Simulation summary

## rhombohedral Cu5Ba6O15 (R32, rhombohedral)
SevenNet-0 (machine-learned potential) results
average volume per atom: 15.0 Å³ per atom

## cubic Fe7Mn (Im-3m, cubic)
PBEsol+DMFT results
long-time d-shell moment in the paramagnet (maximum over sites): 2.115 μB
maximum equal-time d-shell moment: 2.783 μB

## trigonal Zr6C (P-31m, trigonal)
PBEsol results
K0: 107 GPa

## rhombohedral ordered In0.6Ga0.4P (R-3m, rhombohedral)
MACE-MPA-0 (machine-learned potential) results
ΔHf: -0.02 eV/atom

## ScAlO3 perovskite (Pnma)
HSE06+BSE results
EB of the lowest-lying direct exciton: 0.862 eV
photon energy of the first optically allowed exciton resonance: 5.968 eV
threshold energy for strong absorption (10 per micrometer): 5.862 eV
589 nm reflectivity: 11.17 %
refractive index at a wavelength of 589 nm: 2.004

## monoclinic IrSnSSe3 (Pm, monoclinic)
r2SCAN+rVV10 results
ΔHf: -0.43 eV/atom

## hexagonal GaNiHf4N2 (P-6m2, hexagonal), on the lattice of Hf4ZnGaN2
WC results
density of electronic states g(E) within roughly 0.2 eV on either side of the Fermi level: 0.590 states/eV per atom

## orthorhombic GaMn5 (Cmmm, orthorhombic), -0.5% biaxial strain in the (001) plane
r2SCAN results
remark: doubtful
magnetic moment per atom: 0.39 Bohr magnetons per atom

## trigonal Sn4HfS4Se6 (P3m1, trigonal), +2% biaxial strain in the (0001) plane
r2SCAN+D3(BJ) results
threshold energy for strong absorption (10 per micrometer): 2.049 eV
589 nm reflectivity: 32.55 %
refractive index at a wavelength of 589 nm: 3.568
imaginary refractive index (589 nm): 0.541
refractive index at a wavelength of 193 nm: 2.101
imaginary refractive index (193 nm): 2.560

## orthorhombic AlCuW (Imma, orthorhombic)
PBEsol results
ΔHf: -0.10 eV/atom

## cubic Ag7Ni (Fm-3m, cubic)
PBEsol results
K0: 128 GPa

## hexagonal AlMg3N3 (P63/mmc, hexagonal)
PBEsol results
Hill-averaged shear modulus GH: 15.92 GPa
VRH Young's modulus: 45.32 GPa
C11: 132.2 GPa
C12: 92.45 GPa
C13: 53.91 GPa
C33: 220.7 GPa

## monoclinic Co2SrGeP (Cm, monoclinic)
r2SCAN results
remark: doubtful: it includes the strain energy of another functional's geometry
ΔHf: -0.59 eV/atom

## Co2Pt4AuNi (P4mm)
MS1 results
remark: doubtful: it includes the strain energy of another functional's geometry
ΔHf: -0.16 eV/atom

## monoclinic InBi2O4F (C2/m, monoclinic), +0.8% biaxial strain in the (001) plane
HSE06 results
calculated minimum direct band gap: 3.421 eV
median optical excitation energy: 7.534 eV

## orthorhombic InZr4Sc (Cmmm, orthorhombic)
HSE12s+SOC results
average volume per atom: 23.3 Å³ per atom

## tetragonal VTl2SCl5 (I4mm, tetragonal), +1% biaxial strain in the (001) plane
PBEsol results
energy relative to the unstrained structure: 0.286 meV atom⁻¹
mean in-plane stress σ∥ (positive = tensile): 0.239 GPa

## cubic InCs3Br6 (Fm-3m, cubic)
HSE06 results
calculated bandgap energy: 4.04 eV

## rhombohedral Mo2Ti3 (R-3m, rhombohedral)
PBEsol results
average volume per atom: 15.7 Å³ per atom

## tetragonal CaRb2Br2I2 (I4/mmm, tetragonal), on the lattice of Rb2CaCl2I2
HSE06 results
calculated bandgap energy: 5.23 eV

## tetragonal Hf3Y4 (I4/mmm, tetragonal), +3% biaxial strain in the (001) plane
r2SCAN results
strain perpendicular to the (001) plane: -4.435 %

## triclinic C18H10Cl2O2Te2 (P-1, triclinic)
r2SCAN0 results
calculated bandgap energy: 2.27 eV

## orthorhombic W2VSi6 (Immm, orthorhombic), at 8 GPa
r2SCAN results
average volume per atom: 12.7 Å³ per atom

## Ni (Fm-3m)
LDA results
density of electronic states g(E) within roughly 0.2 eV on either side of the Fermi level: 1.653 states/eV per atom
average electron speed at the Fermi level: 2.872 10⁵ m/s
spin polarization near the Fermi level: -78.47 %
maximum spin magnetic moment on a single atom: 0.598 μB
E_MAE (easy axis > 0): 0.000 meV atom⁻¹
MAE per unit volume (positive for easy-axis anisotropy): 0.000 MJ/m³
measured: ordered moment 0.6 μB (for Ni, reduced to saturation at 0 K), magnetic anisotropy constant -0.005 MJ/m³ (fcc, 298 K, K1)